CdLiSe3Tl (space group Cm) | r²SCAN+rVV10 | volume per atom 27.3 A^3/atom
Hg24PdSe32Zn7 (space group C2) | r²SCAN | volume per atom 27.7 A^3/atom
AgAlGeSe4 (space group I-4) | r²SCAN+rVV10 | volume per atom 24.8 A^3/atom
spinel zinc indate | HSE | volume per atom 12.7 A^3/atom
AlCuSe4Zn2 (space group I-42m) | r²SCAN | volume per atom 22.2 A^3/atom
BrCl4Na5 (space group R-3m) | r²SCAN | volume per atom 22.9 A^3/atom
CuS3ScSn (space group Pnma) | r²SCAN+rVV10 | volume per atom 19.3 A^3/atom
Rh3Sc2Zn (space group P-3m1) | r²SCAN | volume per atom 15.3 A^3/atom
Co3Hf2Ni4 (space group C2/m) | r²SCAN | volume per atom 12.6 A^3/atom
Ca2GeO4 (calcium orthogermanate) (space group Fd-3m) | r²SCAN | volume per atom 12.9 A^3/atom [experiment: Ca2GeO4 (Pnma): volume = 14.46 Å³/atom (295 K, diffraction)]
C64CdO64Ru15 (space group C2/m) | r²SCAN+rVV10 | volume per atom 15.4 A^3/atom
PaSc3 (space group P-6m2) | GGA-PBEsol | volume per atom 23.3 A^3/atom